Sc₂SnSb in R-3m; PBEsol; formation energy -0.73 eV/atom
MgCd₆Se₆Te in R3m; r2SCAN; formation energy -0.81 eV/atom
V₃Ru in Pm-3n; TPSS (remark: doubtful: it includes the strain energy of another functional's geometry); formation energy -0.25 eV/atom
La₂PtNiN in P4/mmm; PBEsol; bulk modulus 117 GPa
ε-TaN in P-62m; HISS; volume 11.2 Å³/atom; vs observed: volume = 11.34 Å³/atom (diffraction)
ordered Ta₂.₅Nb₀.₅Si in P-4m2; AM05 (remark: doubtful: the cell and its end members may not have kept one structure); energy of mixing from Nb3Si and Ta3Si in the Pm-3n structure -0.006 meV/atom
KF₂ in R-3m; PBEsol; static dielectric constant 7.5
NaRhS₂ in P-3m1, uniaxial [11-20] strain of +2%, laterally clamped; r2SCAN; mean distance to the nearest neighbour 2.523 Å; shortest distance from S to its first shell of neighbours 2.404 Å; longest distance from S to its first shell of neighbours 2.417 Å
CoIrNi₂Cu₈ in I4/mmm; PBEsol; net magnetic moment 0.19 μB/atom
ordered Sc₀.₂In₀.₆Al₀.₂N in R3m, +2% uniaxial deformation along [1-100]; SevenNet-l3i5 (machine-learned potential); volume 14.8 Å³/atom
K₂AlH₅ in P4/mmm; LDA; mean electron effective mass 0.44 m_e
MoV₂C₂ in R-3m, in the unit cell of TiV₂C₂; AM05; calculated band gap 0.00 eV
TaW2 in Fd-3m; r2SCAN; formation energy 0.07 eV/atom
Sr₂OsRuFe₂Si₄ in C222; HSE06 (remark: not the ground state); formation energy -0.43 eV/atom
Sc₂ZrGa in Pmmm; PET-OMat-S (machine-learned potential); lowest optical phonon at the zone centre (negative if imaginary) 114.1 cm⁻¹
Si in Ia-3, under 6 GPa pressure; r2SCAN; lattice constant a 6.519 Å; density 2.694 g/cm³; mean distance to the nearest neighbour 2.300 Å; shortest distance from Si to its first shell of neighbours 2.300 Å; longest distance from Si to its first shell of neighbours 2.344 Å; change in volume -5.562 %; vs observed: Si (Ia-3) at ambient pressure: a = 6.636 Å (powder); Si (Si-III (gamma), cubic, Ia-3): density = 2.559 g/cm³ (metastable, after pressure release)
Ti3SiN2 in P63/mmc; PET-MAD-S 1.6 (machine-learned potential); bulk modulus 192 GPa
InGa₅As₆ in P31m, +3% uniaxial deformation along [11-20]; r2SCAN; volume 24.0 Å³/atom
La₅YSc₂O₁₂ in P1; HSE06; volume 16.0 Å³/atom
Al₃PSb₂ in I-4m2, (110)-plane biaxial strain: +0.5%; r2SCAN; volume 26.4 Å³/atom
GaB₄P₄Sb in I-4; r2SCAN; volume 14.3 Å³/atom
Cu₂YBiO₆ in R3; HSE06 (remark: doubtful); calculated band gap 1.19 eV
K₂AuBrCl₃ in Amm2; PBEsol; transverse speed of sound in a polycrystal 1.412 km/s; elastic Debye temperature 150.8 K
ordered MoTe₀.₅Se₁.₅ in C2/m; r2SCAN+rVV10; volume 22.0 Å³/atom
ordered PTeSe₀.₅S₀.₅ in P-1; rev-vdW-DF2; hole mass (harmonic mean over directions) 0.364 m_e; shear modulus (Hill average) 12.08 GPa; Young's modulus (Hill average) 29.44 GPa; Poisson's ratio (Hill average) 0.219; longitudinal speed of sound in a polycrystal 2.760 km/s
BeZn₃S₄ in P-43m, +1.6% uniaxial deformation along [001]; HSE06; calculated smallest direct gap 3.966 eV
Rh3In in I4/mmm; vdW-DF-cx; formation energy -0.15 eV/atom
Cu6SnWSe4S4 in Imm2; PBEsol; lowest optical phonon at the zone centre (negative if imaginary) 46.04 cm⁻¹
Rh₅CuAl₄ in P4/mmm; HSE06; calculated band gap 0.00 eV
ordered Ti₀.₅Hf₀.₅Ir in P4/mmm; HSE06 (remark: doubtful: it includes the strain energy of another functional's geometry); formation energy -1.06 eV/atom
rock-salt AlN; PBEsol (remark: without LO-TO splitting); highest zone-center phonon frequency 466 cm-1; vs observed: AlN (F-43m): highest zone-centre phonon = 646 cm⁻¹ (film, infrared spectroscopic ellipsometry)
Hf₂RuN₃ in Immm; PBEsol; formation energy -1.14 eV/atom